Computed values

Within DFT (LDA), ordered Cd0.5Hg0.5Te (space group P4/mmm, No. 123) is found to have a cell parameter a of 4.211 Å, a unit-cell parameter c of 5.949 Å, a calculated density of 8.947 g/cm³, an average nearest-neighbor distance ⟨dNN⟩ of 2.974 Å, a smallest first-neighbour distance of cadmium of 2.974 Å and a maximum first-shell Cd–neighbour separation r_max of 2.977 Å.
HfTi2SnS8 (space group C2/m) was studied in DFT-PBE, where its cell parameter a equals 12.46 Å, its cell length b equals 6.992 Å, its unit-cell parameter c equals 7.442 Å, its calculated density equals 4.068 g/cm³, its average nearest-neighbor distance ⟨dNN⟩ equals 2.473 Å and its lattice angle β of the conventional cell equals 125.1 degrees.
CoCuAl (space group Imma, No. 74) (at 12 GPa) was studied in DFT-PBEsol, where its cell parameter a equals 4.502 Å, its cell length b equals 4.617 Å, its unit-cell parameter c equals 6.603 Å, its calculated density equals 7.233 g/cm³ and its average nearest-neighbor distance ⟨dNN⟩ equals 2.410 Å.
Within DFT (LDA), ordered In0.2Ga0.4Al0.4P (space group Imm2, No. 44) (-2.4% biaxial strain in the (010) plane) is found to have a cell parameter a of 3.793 Å, a cell length b of 3.957 Å, a unit-cell parameter c of 26.87 Å, a calculated density of 3.813 g/cm³, an average nearest-neighbor distance ⟨dNN⟩ of 2.336 Å and a smallest first-neighbour distance of aluminum of 2.324 Å.
Hf2ZrO6 (space group Immm, No. 71) was studied in DFT-r2SCAN, where its cell parameter a equals 3.573 Å, its cell length b equals 5.053 Å, its unit-cell parameter c equals 10.72 Å, its calculated density equals 9.339 g/cm³, its average nearest-neighbor distance ⟨dNN⟩ equals 2.181 Å and its smallest first-neighbour distance of oxygen equals 2.177 Å.
Within DFT-PBEsol, PdNiGe2 (space group P21/m, No. 11) (+3% biaxial strain in the (010) plane) is found to have a cell parameter a of 5.686 Å, a cell length b of 3.335 Å, a unit-cell parameter c of 6.167 Å, a calculated density of 8.813 g/cm³, an average nearest-neighbor distance ⟨dNN⟩ of 2.399 Å and a smallest first-neighbour distance of germanium of 2.337 Å.
Within DFT-PBEsol, ordered Ge0.25Si0.75O2 (space group Cmmm, No. 65) (+2.4% biaxial strain in the (001) plane) is found to have a cell parameter a of 6.130 Å, a cell length b of 6.178 Å, a unit-cell parameter c of 5.409 Å, a calculated density of 4.619 g/cm³, an average nearest-neighbor distance ⟨dNN⟩ of 1.778 Å and a smallest first-neighbour distance of oxygen of 1.762 Å.
Within DFT-PBE, ordered Sn0.1Si0.4Ge0.5 (space group Cm, No. 8) (+2.4% biaxial strain in the (010) plane) is found to have a cell parameter a of 13.73 Å, a cell length b of 4.008 Å, a unit-cell parameter c of 10.15 Å, a calculated density of 4.058 g/cm³, an average nearest-neighbor distance ⟨dNN⟩ of 2.479 Å and a smallest first-neighbour distance of germanium of 2.455 Å.
ordered Ga0.5Al0.5Sb0.25P0.25As0.5 (space group Fmm2, No. 42) was studied in DFT-r2SCAN, where its cell parameter a equals 8.127 Å, its cell length b equals 8.129 Å, its unit-cell parameter c equals 11.43 Å, its calculated density equals 4.363 g/cm³ and its average nearest-neighbor distance ⟨dNN⟩ equals 2.431 Å.
When RbV4O10 (C2/m) is measured, a = 11.596, b = 3.691, c = 9.723 Å (single crystal, single-crystal diffraction, on the paper's own axes). RbV4O10 (space group C2/m, No. 12) was studied in PBE+U, where its cell parameter a equals 11.74 Å, its cell length b equals 3.720 Å, its unit-cell parameter c equals 10.16 Å and its lattice angle β of the conventional cell equals 100.7 degrees.
In experiments on unstrained BaMg2Bi2 (Al2CaSi2 type, P-3m1), a = 4.86, c = 8.22 Å (X-ray diffraction) and the density is 5.95 g/cm³ (X-ray density). BaMg2Bi2 (space group P-3m1, No. 164) (-1.2% uniaxial strain along [0001]) was studied in DFT (LDA), where its cell parameter a equals 4.827 Å, its unit-cell parameter c equals 8.008 Å, its calculated density equals 6.206 g/cm³, its average nearest-neighbor distance ⟨dNN⟩ equals 3.029 Å, its smallest first-neighbour distance of bismuth equals 2.915 Å and its maximum first-shell Bi–neighbour separation r_max equals 2.931 Å.
ordered W0.5Mo0.5O3 (space group P21/m, No. 11) (-0.8% uniaxial strain along [010]) was studied in rev-vdW-DF2, where its cell parameter a equals 3.847 Å, its cell length b equals 3.708 Å, its unit-cell parameter c equals 14.30 Å, its calculated density equals 6.117 g/cm³, its average nearest-neighbor distance ⟨dNN⟩ equals 1.785 Å and its smallest first-neighbour distance of tungsten equals 1.708 Å.
Within DFT-PBE, InBiO2 (space group P63/mmc, No. 194) is found to have a cell parameter a of 3.592 Å, a unit-cell parameter c of 14.14 Å, a calculated density of 7.480 g/cm³ and an average nearest-neighbor distance ⟨dNN⟩ of 2.326 Å.
NaTmO2 (space group I41/amd, No. 141) (-3% biaxial strain in the (001) plane) was studied in DFT-PBE, where its cell parameter a equals 4.448 Å, its unit-cell parameter c equals 10.69 Å, its calculated density equals 7.031 g/cm³, its average nearest-neighbor distance ⟨dNN⟩ equals 2.253 Å, its smallest first-neighbour distance of thulium equals 2.253 Å and its maximum first-shell Tm–neighbour separation r_max equals 2.313 Å.
FeB2 (space group Pnma, No. 62) was studied in DFT-r2SCAN, where its cell parameter a equals 4.792 Å, its cell length b equals 4.782 Å, its unit-cell parameter c equals 3.715 Å, its calculated density equals 6.043 g/cm³, its average nearest-neighbor distance ⟨dNN⟩ equals 1.828 Å and its smallest first-neighbour distance of boron equals 1.733 Å.
Measurements on unstrained NaFeO2 (phase not stated) find a density of 4.05 g/cm³. NaFeO2 (space group C2/m) (+1% uniaxial strain along [001]) was studied in DFT-PBEsol, where its cell parameter a equals 5.323 Å, its cell length b equals 2.950 Å, its unit-cell parameter c equals 5.642 Å, its calculated density equals 4.399 g/cm³, its average nearest-neighbor distance ⟨dNN⟩ equals 2.091 Å and its smallest first-neighbour distance of sodium equals 2.355 Å.